Simulation summary

- In2S3 (space group R-3c), (0001) surface, 11.9 Å film: DFT-HSE06 calculated electronic band gap 1.74 eV [experiment: bulk In2S3 (β, I41/amd): band gap = 2.0 eV]
- (110) Mo₂CoNi surface (space group Pmmm, orthorhombic), 4.3 Å thick: DFT (LDA) electronic density of states near the Fermi level (within about 0.2 eV) 1.263 states/eV per atom
- NiS (space group Fm-3m, cubic): DFT-r2SCAN electronic density of states near the Fermi level (within about 0.2 eV) 0.594 states/eV per atom, Fermi-surface average of v_F 7.404 10⁵ m/s
- Mo, (111) surface slab, t ≈ 13 Å, outermost Mo atoms replaced with In: DFT-PBEsol electronic density of states near the Fermi level (within about 0.2 eV) 0.899 states/eV per atom
- (010) Li₂TaNbO₆ surface (space group Amm2, orthorhombic), 13.1 Å thick: HSE06@PBE calculated electronic band gap 5.40 eV
- GaScIn₂O₆ (space group R3, rhombohedral): DFT-PBEsol aggregate shear-wave velocity V_S 3.369 km/s, elastic Debye temperature θ_D 495.3 K
- In₄Ga₄SSe₇ (space group Pm, monoclinic), substitutional Pb on the Ga site (PbGa) (site 2 of 4), 12.5% Pb substitution: DFT (LDA) (remark: doubtful) M_tot per cell 0.256 μB, maximum spin magnetic moment on a single atom 0.047 μB
- Ti2NbRu4Al (space group R-3m): DFT-PBE electronic density of states near the Fermi level (within about 0.4 eV) 0.240 states/eV per atom
- Ta5Nb (space group P2/m), (100) surface, 11.4 Å film: DFT-PBEsol vacuum work function 4.06 eV
- TiS₃, neutral S vacancy (VS) (3-fold site) in a sheet, 32-atom supercell: DFT-HSE06 (remark: doubtful) electron affinity (EA) 4.82 eV
- L10 FeNi: DFT-PBEsol unit-cell edge length a 2.467 Å, c-axis length 3.534 Å, theoretical density 8.845 g/cc, average nearest-neighbor distance 2.467 Å, minimum nearest-neighbour distance 2.467 Å [experiment: a = 2.533, c = 3.582 Å (tetrataenite, tetraauricupride type, primitive tetragonal cell, Z=1); FeNi (tetrataenite, P4/mmm): density = 8.28 g/cm³]
- Hf₂Ti₂NbN₅ (space group R3m, rhombohedral), neutral antisite Hf on the Nb sublattice (HfNb), 40-atom supercell: DFT-r2SCAN average outward relaxation of the first-neighbor shell around the defect -0.018 Å, maximum change in position of a host atom 0.126 Å
- CoNi₂Si₆ (space group Immm, orthorhombic): DFT-r2SCAN (remark: doubtful: it includes the strain energy of another functional's geometry) E_form -0.42 eV atom⁻¹
- (100) WMoNi₄ surface (space group C2/m, monoclinic), 11.4 Å thick: DFT-PBEsol electronic density of states near the Fermi level (within about 0.2 eV) 0.964 states/eV per atom
- TiAl₃O₆ (space group R3, rhombohedral), neutral Al vacancy (VAl) (site 1 of 3), 40-atom supercell: DFT-PBE M_tot per cell 1 μB, maximum spin magnetic moment on a single atom 0.283 μB
- (010) TaNbB₂ surface (space group Amm2, orthorhombic), 6.5 Å thick: PET-OMAD-S (machine-learned potential) surface formation energy 3.91 J/m^2
- GaAlN₂ (space group P3m1, trigonal), neutral Ga vacancy (VGa), 36-atom host supercell, chemical potentials taken from the elemental phases: DFT-PBEsol (remark: doubtful) formation enthalpy 7.80 eV
- 6H-SiC: DFT-PBE calculated maximum gap around the Fermi energy 2.025 eV, calculated gap between the highest occupied and lowest unoccupied levels 2.025 eV [experiment: band gap = 3.0 eV (6H, UV-Vis-NIR transmission)]
- HfZrCN (space group P3m1, trigonal), substitutional Na on the Hf site (NaHf), sublattice concentration 1/9: DFT-r2SCAN energy of substitution 4.59 eV
- diamond cubic Si (space group Fd-3m), (111) surface, 12.6 Å film, hydrogen-capped: DFT-HSE06 calculated minimum direct band gap 2.448 eV [experiment: bulk Si (Fd-3m): smallest direct gap = 3.48 eV]
- (11-20) TaNbN₂ surface (space group P-6m2, hexagonal), 6.0 Å thick: DFT-PBE surface formation energy 2.49 J/m^2
- Fe, (001) film, about 9 Å thick, with Co for the outermost Fe: DFT-PBE average nearest-neighbor distance 2.460 Å, thickness between the outermost atoms 7.649 Å, d_NN between a substituted site and the rest of the film 2.542 Å
- (110) cubic Li₂S surface, 10.1 Å thick: DFT-HSE06 electron affinity (EA) 1.72 eV
- ZrO2 (space group P42/nmc), (100) surface, 8.9 Å film: TPSS electron affinity (EA) 1.86 eV [experiment: ZrO2 (phase not stated): electron affinity = 2.07 eV]